Crystal & Symmetry & Method & Remark & Result & measured \\
\hline
NiGe & P4/nmm & DFT-r2SCAN & metallic, and in good metals electrons carry most of the heat & electronic part of the thermal conductivity at 300 K derived from the electrical resistivity via the W–F law 70 W/mK; ratio of bulk to shear moduli (K/G) 2.90; longitudinal speed of sound 5.10 km s⁻¹; sound velocity v$_T$ (shear mode) 2.48 km s⁻¹; Debye sound velocity v$_D$ 2.78 km s⁻¹; Debye temperature θ$_D$ 353 K; amorphous limit of the lattice thermal conductivity 1.0 W/mK & - \\
Ti5In2C3 & R-3m & DFT-r2SCAN & metallic, and in good metals electrons carry most of the heat & electronic thermal conductivity at 300 K from the Wiedemann–Franz law (PBEsol) 54 W/mK; ratio of bulk to shear moduli (K/G) 1.31; longitudinal speed of sound 7.15 km s⁻¹; sound velocity v$_T$ (shear mode) 4.40 km s⁻¹; Debye sound velocity v$_D$ 4.86 km s⁻¹; Debye temperature θ$_D$ 599 K; amorphous limit of the lattice thermal conductivity 1.5 W/mK & - \\
CuMg$_3$Y$_3$Zn$_2$ & P$\bar{6}$2m, No. 189 & DFT-r2SCAN & metallic, and in good metals electrons carry most of the heat & electronic part of the thermal conductivity at 300 K derived from the electrical resistivity via the W–F law 17 W/mK; ratio of bulk to shear moduli (K/G) 1.92; longitudinal speed of sound 4.81 km s⁻¹; sound velocity v$_T$ (shear mode) 2.67 km s⁻¹; Debye sound velocity v$_D$ 2.97 km s⁻¹; Debye temperature θ$_D$ 315 K; amorphous limit of the lattice thermal conductivity 0.71 W/mK & - \\
YTiAl4 & F-43m & DFT-r2SCAN & metallic, and in good metals electrons carry most of the heat & electronic part of the thermal conductivity at 300 K derived from the electrical resistivity via the W–F law 42 W/mK; ratio of bulk to shear moduli (K/G) 1.39; longitudinal speed of sound 7.12 km s⁻¹; sound velocity v$_T$ (shear mode) 4.32 km s⁻¹; Debye sound velocity v$_D$ 4.77 km s⁻¹; Debye temperature θ$_D$ 540 K; amorphous limit of the lattice thermal conductivity 1.3 W/mK & - \\
NNiZr$_3$ & Cmcm, No. 63 & DFT-r2SCAN & metallic, and in good metals electrons carry most of the heat & electronic part of the thermal conductivity at 300 K derived from the electrical resistivity via the W–F law 22 W/mK; ratio of bulk to shear moduli (K/G) 1.94; longitudinal speed of sound 6.24 km s⁻¹; sound velocity v$_T$ (shear mode) 3.45 km s⁻¹; Debye sound velocity v$_D$ 3.84 km s⁻¹; Debye temperature θ$_D$ 452 K; amorphous limit of the lattice thermal conductivity 1.1 W/mK & - \\
GaPtV$_2$ & P4/mmm, No. 123 & DFT-r2SCAN & metallic, and in good metals electrons carry most of the heat & electronic part of the thermal conductivity at 300 K derived from the electrical resistivity via the W–F law 26 W/mK; ratio of bulk to shear moduli (K/G) 3.66; longitudinal speed of sound 4.61 km s⁻¹; sound velocity v$_T$ (shear mode) 2.06 km s⁻¹; Debye sound velocity v$_D$ 2.33 km s⁻¹; Debye temperature θ$_D$ 285 K; amorphous limit of the lattice thermal conductivity 0.82 W/mK & - \\
CaC6 & R-3m & DFT-r2SCAN & metallic, and in good metals electrons carry most of the heat & electronic part of the thermal conductivity at 300 K derived from the electrical resistivity via the W–F law 41 W/mK; ratio of bulk to shear moduli (K/G) 1.51; longitudinal speed of sound 11.1 km s⁻¹; sound velocity v$_T$ (shear mode) 6.60 km s⁻¹; Debye sound velocity v$_D$ 7.31 km s⁻¹; Debye temperature θ$_D$ 1000 K; amorphous limit of the lattice thermal conductivity 2.9 W/mK & Debye temperature 598 K (calorimetric, relaxation calorimetry) \\
GaNi$_2$Y$_2$ & Immm, No. 71 & DFT-r2SCAN & metallic, and in good metals electrons carry most of the heat & electronic part of the thermal conductivity at 300 K derived from the electrical resistivity via the W–F law 24 W/mK; ratio of bulk to shear moduli (K/G) 2.73; longitudinal speed of sound 4.72 km s⁻¹; sound velocity v$_T$ (shear mode) 2.34 km s⁻¹; Debye sound velocity v$_D$ 2.63 km s⁻¹; Debye temperature θ$_D$ 297 K; amorphous limit of the lattice thermal conductivity 0.75 W/mK & - \\